We ran r2SCAN+U on post-spinel NaMn2O4 and found that its magnetic moment is 1.00 Bohr magnetons per atom.
When elpasolite-type Cs2AgInF6 is calculated with r2SCAN+rVV10, the modulus of elasticity in shear is 17 GPa and the Young's modulus of elasticity is 45 GPa.
When NiAs-type TiSe is calculated with r²SCAN, the D_calc is 5.83 g/cc, the cohesive energy (E_coh) is 4.85 eV per atom and the density of states at the Fermi energy is 0.564 per eV per atom.
We ran r2SCAN+rVV10 on Ag4Hg3Sn2Se9 (silver mercury tin selenide) (P1) and found that its D_calc is 6.79 g/cc, its decomposition energy (negative if stable) is 28 meV/atom and its cohesive energy (E_coh) is 2.81 eV per atom.
When the (110) surface of FeAl6 (Cmcm) (no spin) is calculated with r²SCAN, the surface energy γ is 1.32 J m-2.
When Ra8Bi4O17 (Cm) is calculated with r²SCAN, the average volume per atom is 19.0 A^3/atom.
We ran HSE on BiAl(BO3)2 (C2) and found that its calculated minimum direct band gap is 6.03 eV.
We ran r²SCAN on LiWRu2 (Fm-3m) and found that its magnetic moment is 0.00 Bohr magnetons per atom.
When delafossite AgInO2 (R-3m) is calculated with the relaxation of a second structure type (r2SCAN), the ΔE_g (DFT) on going to the chalcopyrite phase is -0.73 eV and the relative volume change on going to the chalcopyrite phase is 10.4 %.
When OsGe2 (osmium germanide) (C2/m) is calculated with G0W0 from HSE06 with spin-orbit coupling, the signed inversion gap at the G0W0 level (negative when bands are inverted) is 1.07 eV and the classification margin from one-shot GW is 1.07 eV.
We ran r²SCAN on Y4Al2O (yttrium aluminum oxide) (I4/mmm) and found that its bulk elastic modulus is 71 GPa.
When CaNi12B6 (calcium nickel boride) (R-3m) is calculated with r²SCAN, the average volume per atom is 9.9 A^3/atom. Measurements on CaNi12B6 (R-3m) find a volume of 10.22 Å³/atom (diffraction).
When LiV3O6 (lithium vanadium oxide) (R3) is calculated with r²SCAN, the D_calc is 4.45 g/cc, the decomposition energy (negative if stable) is 34 meV/atom and the cohesive energy (E_coh) is 5.87 eV per atom.
We ran the RPA on the volume (on r2SCAN's orbitals) on Mg2Cd2TeSe3 (C2) and found that its volume in the random-phase approximation is 28.71 A^3/atom.
We ran PBEsol+DMFT at 600 K with a fixed double counting on Ni2N (P4/mmm) and found that its magnetic-ion share of the DMFT DOS at the gap edge where that share is smaller (0 if gapless or if a wide band sets the gap) is 0.00 %.
We ran r²SCAN on the (211) surface plane of La2Hf2O7 pyrochlore and found that its surface energy γ is 1.85 J m-2.